DFT results

compound, symmetry, system, functional, remark, calculated energy band gap [eV], measured
CsCl-type thallous bromide, #221, after r2SCAN+rVV10 structural relaxation, G0W0 from HSE06, -, 3.39, "band gap = 2.68 eV (cubic, 298 K)"
Mn₅Si₃O₁₂ garnet, -, -, BLYP, -, 0.76, -
Sr2CaWO6, P21/c, -, vdW-DF3-opt2, -, 3.14, "band gap = 3.6 eV (powder, diffuse reflectance)"
rubidium lead chloride (RbPb₂Cl₅), #14, after r2SCAN+rVV10 structural relaxation, G0W0 from HSE06, -, 5.82, band gap = 4.83 eV (monoclinic)
Rb₂Zn₃Se₄O₁₂, #14, -, HSE06, -, 5.67, -
demicheleite-(Br) (bismuth sulfide bromide), -, -, PBE, it relaxed far from the starting structure, 1.84, optical gap = 1.96 eV (optical absorption)
1T-titanium(IV) sulfide, -, -, PBE0, -, 1.38, "optical gap = 0.7 eV (C6, 298 K, Ti1+xS2, x near 0)"
monoclinic germanium phosphide, -, after r2SCAN+rVV10 structural relaxation, QSGW with the vertex, -, 1.25, band gap = 0.9 eV